GGA-PBEsol gives Li substituting for Zn (site 2 of 3) in CdZn3O4 (R3m) (1 in 12) (remark: doubtful: it includes the strain energy of another functional's geometry) an energy of substitution of 0.5 eV.
MACE-MPA-0+D3(BJ) (machine-learned potential) gives the (001) surface of α-cristobalite SiO2 (P43212) (15.5 Å film) an E_surf of 2.1 J m⁻². In experiments on SiO2 (amorphous), the mean surface energy is 0.259 J/m² (296 K, surface in air, HF solution calorimetry).
DFT-LDA predicts that the (11-20) surface of MgZnO2 (P3m1) (6.5 Å film) (remark: doubtful: it includes the strain energy of another functional's geometry) has an E_surf of 1.4 J m⁻².
DFT-LDA gives Zr3CuPd3Si2 (P-62m) (remark: doubtful: it includes the strain energy of another functional's geometry) a mixing enthalpy with respect to P31m Zr3Cu4Si2 and P31m Zr3Pd4Si2 of -59.41 meV/atom.
GGA-PBEsol predicts that the (11-20) surface plane of Ge5Si2C (P3m1) (5.6 Å thick layer) has an average nearest-neighbor distance of 2.236 angstrom, a film thickness measured between the outermost atomic centers of 4.892 angstrom and a separation of the closest pair of atoms of 1.609 angstrom.
MACE-MPA-0+D3(BJ) (machine-learned potential) predicts that ZnCdSe2 (P-4m2) has a V/N of 25 A^3/atom.
GGA-PBE gives the (001) surface plane of PdNiSi2 (P21/m) (17.8 Å thick layer) an average nearest-neighbor distance of 2.336 angstrom, a film thickness measured between the outermost atomic centers of 16.61 angstrom and a separation of the closest pair of atoms of 2.286 angstrom.
BLYP gives a substitutional Al impurity at the Co site (site 7 of 7) in Rh2Co7Ag3 (P3m1) (14.3% Al doping) a density of electronic states g(E) within roughly 0.4 eV on either side of the Fermi level of 0.947 states/eV per atom, a spin polarization near the Fermi level of -50.75 %, a total spin magnetic moment of the cell of 10.99 μB and a largest on-site spin moment of 1.780 μB.
GFN1-xTB (tight binding) gives Si3Ge5 (P-43m) a speed of sound (shear waves, polycrystal) of 3.068 km/s and a ΘD (elastic) of 355.9 K.
GGA-PBEsol gives a neutral vacant In site (site 2 of 2) in ordered Sc0.25In0.75N (P4/mmm) (referenced to the elemental phases, 32 atoms per supercell, biaxial ε∥ = -3% in (001)) an E_f of 3.7 eV.
GGA-PBE predicts that a 2D sheet of Sb3Ga3Se6TeS2 has a calculated Eg of 0.4 eV.
GGA-PBEsol predicts that the (110) surface plane of fcc Ca (Fm-3m) (5.8 Å thick layer) has a density of electronic states g(E) within roughly 0.2 eV on either side of the Fermi level of 1.621 states/eV per atom.
EAM (force field) gives the (11-20) surface plane of CoNiAl (P3m1) (3.9 Å thick layer) an E_surf of 2.9 J m⁻².
GGA-PBE gives the (11-20) surface plane of ordered Ga0.5Al0.5N (P3m1) (9.5 Å thick layer) an E_surf of 1.9 J m⁻².
GGA-PBEsol gives a slab cut parallel to the (110) plane of PtNi2 (slab thickness ca. 8 Å, Miller indices {100} referred to the underlying cubic lattice) a workfunction of 5.3 eV.
PBE+D4 predicts that BiSbS2Br2 (Pmn21) (remark: doubtful: it includes the strain energy of another functional's geometry) has a mixing enthalpy with respect to Pnma SbSBr and Pnma BiSBr of -1.803 meV/atom.
DFT-LDA gives a 2D sheet of LiOH (P4/nmm) (2-layer) a calculated Eg of 3.9 eV.
HSEsol gives a 2D sheet of Janus SnSSe (2-layer) a calculated Eg of 1.4 eV. Experimentally, SnSSe (alloy, P-3m1) has a band gap of 1.59 eV (nanostructure, diffuse reflectance).
TPSS predicts that HfRh3 (Pm-3m) has a density of electronic states g(E) within roughly 0.4 eV on either side of the Fermi level of 0.869 states/eV per atom.
r2SCAN+rVV10 predicts that fcc Cu has a calculated Eg of 0.0 eV. In the lab, it shows a band gap of 0 eV (a metal, no gap).
r²SCAN gives the (0001) surface plane of Li3Al2 (R-3m) (14.1 Å thick layer) (remark: doubtful: it includes the strain energy of another functional's geometry) an E_surf of 2.1 J m⁻².
r²SCAN gives CSi3 (P3m1) a lattice constant a of 3.415 angstrom, a length of lattice vector c of 11.69 angstrom, a calculated density of 2.709 g/cm³, an average nearest-neighbor distance of 2.024 angstrom and a separation of the closest pair of atoms of 1.905 angstrom.
B3LYP predicts that ordered Sn0.125Si0.875 (R3) has a calculated largest gap near EF of 0.799 eV and a calculated energy of the lowest unoccupied state relative to the highest occupied state of 0.799 eV.
GGA-PBE gives the (100) surface plane of GeSc2Se2Te2 (Imm2) (8.6 Å thick layer) an average nearest-neighbor distance of 2.678 angstrom, a film thickness measured between the outermost atomic centers of 6.978 angstrom and a separation of the closest pair of atoms of 2.541 angstrom.